Computed values

With r2SCAN, we obtain for GeO₂Zn (R3̄m) a mean atomic volume of 11.4 Å³ per atom.

Calculations on Sr2ZrPbO6 (Pmm2) with PBEsol yield a mean atomic volume of 14.7 Å³ per atom.

Calculations on MnFe (Pm-3m) (-1.5% uniaxial strain along [111]) with MACE-MPA-0 (machine-learned potential) yield a mean atomic volume of 10.9 Å³ per atom.

With rev-vdW-DF2, we obtain for Pb8S2Se5Te (Pm) a mean atomic volume of 29.3 Å³ per atom.

With PBE+D3(BJ), we obtain for Hf₃S₆Se₂Zr (Pm) (biaxially strained by +4.5% in the (001) plane) a mean atomic volume of 23.9 Å³ per atom.

Experimentally, ZrAl3 (I4/mmm) has a volume of 17.28 Å³/atom (diffraction). Calculations on L12 zirconium trialuminide (Pm3̄m) with optB88-vdW yield a mean atomic volume of 17.7 Å³ per atom.

With PBE, we obtain for AgAl₂Cu (Cm) (uniaxial strain ∥ [001]: +1.6%) a mean atomic volume of 15.4 Å³ per atom.

Calculations on BiC₂Ta (P6₃mc) with LDA yield a mean atomic volume of 17.9 Å³ per atom.

With LDA, we obtain for Ag₃Pt (Cmmm) a mean atomic volume of 15.6 Å³ per atom.

In the lab, FeO3Ti (R-3) shows a volume of 10.53 Å³/atom (diffraction). With PBE, we obtain for FeO₃Ti (Cmcm) a mean atomic volume of 9.9 Å³ per atom.

In experiments on Sc2O2S (P63/mmc), the volume is 13.43 Å³/atom (diffraction). Calculations on scandium oxysulfide (P6₃/mmc) with PET-OMAD-S (machine-learned potential) yield a mean atomic volume of 13.2 Å³ per atom.

Calculations on Ni2InSb (Pmn21) (-4.5% uniaxial strain along [001]) with PBEsol yield a mean atomic volume of 15.9 Å³ per atom.

Calculations on Ir₃O₈Ru (R3̄) with SevenNet-0 (machine-learned potential) yield a mean atomic volume of 10.0 Å³ per atom.

With PBE, we obtain for C₃Hf₄N₃Zr₂ (Cm) (biaxially strained by -2.4% in the (010) plane) a mean atomic volume of 11.9 Å³ per atom.

Experiment gives AlH3O3 (P21/c) a volume of 7.39 Å³/atom (diffraction). Calculations on delta-AlH₃O₃ with MACE-MPA-0 (machine-learned potential) yield a mean atomic volume of 6.9 Å³ per atom.

With PBEsol, we obtain for GaInO₆Y₂ (P6̄m2) (biaxially strained by -2% in the (0001) plane) a mean atomic volume of 12.9 Å³ per atom.